Calculated properties

* alpha-ZrSi [Pnma]: DFT-r2SCAN volume per atom 17.7 A^3/atom; vs experimental value: volume = 17.41 Å³/atom (diffraction)
* trirutile zinc antimonate: DFT-r2SCAN volume per atom 11.3 A^3/atom; vs experimental value: volume = 11.19 Å³/atom (diffraction)
* vanadium tetrasulphide (VS4) [No. 66]: DFT-r2SCAN volume per atom 22.9 A^3/atom; vs experimental value: VS4 (C2/c): volume = 20.99 Å³/atom (diffraction)
* Co4Mn5S8Cl2 [No. 25]: r²SCAN+rVV10 volume per atom 20.3 A^3/atom
* inverse perovskite Ca3TlN: DFT-r2SCAN volume per atom 23.7 A^3/atom
* tantalum dioxide bromide (TaO2Br) [No. 63]: r²SCAN+rVV10 volume per atom 17.1 A^3/atom
* KCrF3 [C2/m]: r²SCAN+U volume per atom 14.6 A^3/atom; vs experimental value: volume = 14.55 Å³/atom (diffraction)
* KTiCl3 [No. 62]: r²SCAN+U+rVV10 volume per atom 24.7 A^3/atom
* ScVF6 [No. 148]: r²SCAN+U volume per atom 14.1 A^3/atom
* Ba2SrCu3O6 [No. 12]: DFT-HSE06 volume per atom 15.0 A^3/atom
* double perovskite Cs2NaSbCl6: DFT-PBE volume per atom 32.9 A^3/atom
* PTeO4F [No. 85]: r²SCAN+rVV10 volume per atom 13.7 A^3/atom
* Gd3Cu3Sb4 [No. 220]: r²SCAN+rVV10 volume per atom 21.9 A^3/atom
* Y3Cu4Si4 [No. 71]: DFT-r2SCAN volume per atom 16.7 A^3/atom
* RbAgZnBr4 [I-4]: DFT-r2SCAN volume per atom 38.4 A^3/atom
* RbAg2NbS4 [No. 5]: DFT-r2SCAN volume per atom 28.6 A^3/atom